Simulation summary

* Mg2NiPd in No. 225, fixed Mg2NiCu cell: optPBE-vdW lowest optical phonon at the zone centre (negative if imaginary) 127.2 cm⁻¹
* AlB2-type CrB2: MACE-MPA-0 (machine-learned potential) volume 7.5 Å³ per atom [experiment: volume = 7.82 Å³/atom (diffraction)]
* Ti2CuGe in P4/mmm, +1% biaxial strain in the (001) plane: optPBE-vdW density of states within about 0.2 eV of the Fermi level 1.019 states/eV per atom, mean Fermi velocity 2.376 10⁵ m/s, energy relative to the unstrained cell 1.020 meV/atom, mean in-plane stress, positive in tension 1.037 GPa
* Mg2Ge2P3N in No. 5: PBEsol volume 18.7 Å³ per atom
* ordered In0.8Al0.2Sb0.2P0.8 in No. 44: PBEsol volume 26.0 Å³ per atom
* Mg3Zn3SeTe5 in No. 156: r2SCAN density 4.542 g/cm³, mean distance to the nearest neighbour 2.660 Å, lattice constant a 4.377 Å, lattice constant c 21.73 Å, mean distance from the Mg site to its 4 nearest neighbours 2.738 Å
* Mg3VO4 in No. 13, -3.6% isotropic strain within the (100) plane: PBEsol+DMFT largest lasting moment of a d shell in the paramagnet 2.885 μB, largest instantaneous moment of a d shell 2.969 μB
* CsK2As in No. 225: PBEsol formation energy -0.30 eV per atom
* PtZnIn in No. 216: HSE06 elastic constant C44 18.42 GPa, Poisson's ratio (Hill average) 0.421, longitudinal speed of sound in a polycrystal 3.488 km/s, transverse speed of sound in a polycrystal 1.290 km/s, elastic Debye temperature 160.9 K
* Cd6Se3STe2 in C2: Stillinger-Weber (force field) volume 29.2 Å³ per atom
* BaCa3ZnTe5 in No. 8: rev-vdW-DF2 (remark: doubtful: it includes the strain energy of another functional's geometry) formation energy -1.33 eV per atom
* Ca4SSe2Te in P-4m2: HSE06 computed band gap 3.65 eV
* SrNiGe in No. 129: PBEsol density of states within about 0.2 eV of the Fermi level 0.791 states/eV per atom, shear modulus (Hill average) 22.46 GPa, Young's modulus (Hill average) 55.78 GPa, elastic constant C11 117.5 GPa, elastic constant C12 18.90 GPa, elastic constant C13 29.39 GPa
* BaInN in P4/nmm: WC (remark: without LO-TO splitting) highest zone-center phonon frequency 549 cm⁻¹
* ordered HgSe0.4Te0.6 in No. 160, fixed Cd5Se2Te3 cell: PBEsol+D3(BJ) computed band gap 0.00 eV
* Zr4Si2CN in P-3m1: r2SCAN (remark: without LO-TO splitting) highest zone-center phonon frequency 554 cm⁻¹
* P2Se in No. 12: HSE06+D3(BJ) computed band gap 0.54 eV
* TiIrGe in No. 187, -0.75% uniaxial deformation along [0001]: PBEsol lowest optical phonon at the zone centre (negative if imaginary) 109.1 cm⁻¹
* HfW in P4/nmm: PBEsol resistivity at 300 K 36.9 μΩ cm
* Ti2SiC MAX phase: r2SCAN resistivity from phonons at 300 K (in the basal plane) 17.02 μΩ cm, resistivity from phonons at 300 K (along c) 18.77 μΩ cm, electron-phonon coupling constant λ 0.370, electrons' mean free path at 300 K 7.800 nm
* NbTa2Mo3 in No. 35: r2SCAN electron-phonon coupling constant λ 0.533, electrons' mean free path at 300 K 7.952 nm
* ordered Hg0.25Mg0.75Te in No. 38: r2SCAN lowest optical phonon at the zone centre (negative if imaginary) 24.20 cm⁻¹
* LaTi2AlC in No. 123: HSE06 (remark: doubtful: the cells may be in different spin or electronic states, so their differences needn't come from the stated change) density of states within about 0.2 eV of the Fermi level 0.727 states/eV per atom
* NaAsS2 in Pm: PET-OMat-S (machine-learned potential) formation energy -0.58 eV per atom
* TaNb2Ge6 in C222: PET-OMat-S (machine-learned potential) bulk modulus 146 GPa
* Zr3Sc3Ru2Pt4 in No. 139: SG4 formation energy -0.91 eV per atom
* V2MoCr in No. 216: PBEsol lowest optical phonon at the zone centre (negative if imaginary) 251.5 cm⁻¹
* LiCuInAlSe4 in No. 82: WC volume 23.7 Å³ per atom
* chalcopyrite MgSiP2 in I-42d, +2% uniaxial strain along [100]: MS-PBEl volume 21.2 Å³ per atom [experiment: unstrained MgSiP2 (I-42d): volume = 20.65 Å³/atom (diffraction)]
* SrPdCu2 in No. 166: sX-LDA computed band gap 0.00 eV
* CdSnTe2 in No. 166: HSE06 density of states within about 0.2 eV of the Fermi level 0.106 states/eV per atom
* ordered Sc0.5Al0.5N in No. 141, -1.5% isotropic strain within the (110) plane: r2SCAN lowest optical phonon at the zone centre (negative if imaginary) 89.86 cm⁻¹